Calculated properties

orthorhombic-I ZrO2 [Pbca] | r2SCAN+rVV10 | volume: 11.2 Å³/atom [experimental value: ZrO2 (P21/c): volume 11.88 Å³/atom (diffraction)]
LiGd2TaO6 [P21/c] | PBE | volume: 12.5 Å³/atom
lutetium chromium vanadium oxide (LuCrVO7) [R3, no. 146] | r2SCAN+U | volume: 19.6 Å³/atom
calcium magnesium antimonide (CaMgSb) [I4/mmm, no. 139] | r²SCAN | volume: 26.6 Å³/atom
RbPbF3 [R3c] | r2SCAN+rVV10 | volume: 19.9 Å³/atom
barium magnesium fluoride (Ba2MgF6) [Fm-3m, no. 225] | r²SCAN | volume: 14.8 Å³/atom
cesium gold sulfide (CsAuS) [Cmcm, no. 63] | r2SCAN+rVV10 | volume: 32.2 Å³/atom
intermetallic YMgPt [P-62m, no. 189] | r²SCAN | volume: 21.2 Å³/atom